DFT results

Q: What does DFT-PBE give for TeSO$_6$ (I4/mmm) (at 7.5 GPa) (remark: doubtful: the average over energy may be far from the value at the Fermi level itself, and can even change the other way)?
A: The density of states within about 0.4 eV of the Fermi energy is 0.661 states/eV per atom.

Q: What does DFT (LDA) give for Sn2Si2CGe3 (Amm2) (+0.5% uniaxial strain along [010])?
A: The density of states within about 0.2 eV of the Fermi energy is 0.120 states/eV per atom.

Task: estimate the DFT (LDA) result for LiPd2Si (Fm-3m).
Answer: density of states within about 0.2 eV of the Fermi energy 0.423 states/eV per atom and ⟨v$_F$⟩ 7.585 10⁵ m/s

Task: estimate the MACE-MPA-0+D3(BJ) (machine-learned potential) result for cubic Ag$_2$O (+1.6% biaxial strain parallel to (110), zero out-of-plane strain) (remark: without LO-TO splitting).
Answer: maximum zone-center phonon frequency (no LO-TO splitting) 490 cm⁻¹
As measured, unstrained Ag2O (Pn-3m) has a highest zone-centre phonon of 540 cm⁻¹ (powder, 300 K, far-infrared absorption).

Q: What does DFT-PBEsol give for SnZnSc$_2$O$_6$ (P-6m2)?
A: The crystallographic density D$_x$ is 5.101 g/cm3, the average nearest-neighbor distance is 2.014 Å, the lattice parameter along the a axis is 3.490 Å, the c is 11.42 Å and the ⟨d⟩ from the Zn site to its 3 NNs is 2.015 Å.

Q: What does DFT (LDA) give for CdCl2-type CoCl$_2$ (-2.25% biaxial strain parallel to (0001), zero out-of-plane strain)?
A: The total magnetic moment per atom is 1.00 μB per atom.

Q: What does DFT-r2SCAN give for Ti$_2$ZrHf$_2$N$_5$ (Imm2) (biaxial ε$_∥$ = +1.6%, (100) plane)?
A: The longest Ti bond length in the first coordination shell is 2.256 Å and the strain perpendicular to the (100) plane is -0.968 %.

Task: estimate the DFT-PBE result for ZrWSi4 (Amm2) (on the lattice of TiWSi4).
Answer: density of states within about 0.2 eV of the Fermi energy 0.433 states/eV per atom

Task: estimate the DFT-PBE result for Tl2In2IClBr2 (P4mm) (-2.4% uniaxial strain along [110]).
Answer: lattice parameter along the a axis 5.719 Å, c 8.540 Å, crystallographic density D$_x$ 5.713 g/cm3, average nearest-neighbor distance 3.260 Å, shortest Br nearest-neighbour distance 3.224 Å and longest Br bond length in the first coordination shell 4.376 Å

Q: What does DFT-PBEsol give for BiSbTe$_3$ (R3m) (at 6 GPa)?
A: The V/N is 28.6 Å³ per atom.

Q: What does DFT-PBEsol give for NbTaLi$_2$O$_6$ (R3) (at 2 GPa) (remark: without LO-TO splitting)?
A: The maximum zone-center phonon frequency (no LO-TO splitting) is 898 cm⁻¹.

Q: What does DFT-PBE give for ZrHfO$_4$ (P-4m2)?
A: The lattice parameter along the a axis is 3.605 Å, the c is 5.255 Å, the crystallographic density D$_x$ is 8.113 g/cm3, the average nearest-neighbor distance is 2.072 Å, the shortest Hf nearest-neighbour distance is 2.067 Å and the longest Hf bond length in the first coordination shell is 2.067 Å.

Q: What does Stillinger-Weber (force field) give for Zn$_5$S$_4$Te (R3m)?
A: The bulk modulus B$_0$ is 106 GPa.

Task: estimate the DFT (LDA) result for MoWSSe$_3$ (P3m1).
Answer: calculated band-gap energy 0.65 eV

Task: estimate the DFT-PBE result for Sn$_2$Li$_2$C$_3$ (R3m).
Answer: density of states within about 0.2 eV of the Fermi energy 0.323 states/eV per atom

Task: estimate the DFT-PBEsol result for SnSi$_3$O$_8$ (Fmm2) (cell parameters taken from GeSi$_3$O$_8$).
Answer: conduction-band effective mass 1.10 mₑ

Task: estimate the SevenNet-0 (machine-learned potential) result for SrVBi2 (I4/mmm).
Answer: formation energy from the elements -0.24 eV/atom

Task: estimate the DFT-PBE result for TiNb$_2$C$_3$ (P-3m1).
Answer: calculated band-gap energy 0.00 eV

Task: estimate the DFT-PBE result for GeSc$_2$Se$_2$Te$_2$ (I-4m2) (+2% biaxial strain parallel to (001), zero out-of-plane strain).
Answer: conduction-band effective mass 0.52 mₑ

Task: estimate the DFT-PBEsol result for YNbO4 (P-4m2) (at 16 GPa).
Answer: calculated smallest direct gap 2.111 eV
When YNbO4 (C2/c) at ambient pressure is measured, the optical gap is 4.3 eV (luminescence excitation spectrum).

Q: What does HSE06@PBE give for SnSi$_3$ (R3m)?
A: The calculated smallest direct gap is 0.915 eV.

Task: estimate the DFT-PBE result for HfNbV$_{2}$O$_{8}$ (C2/m, No. 12).
Answer: ⟨d⟩ from the V site to its 6 NNs 1.990 Å

Task: estimate the LDA (VWN) result for Ag$_6$NAs (P-6m2).
Answer: density of states within about 0.2 eV of the Fermi energy 0.414 states/eV per atom

Task: estimate the DFT-PBE result for IrNi3GeSi3 (Pm).
Answer: V/N 13.2 Å³ per atom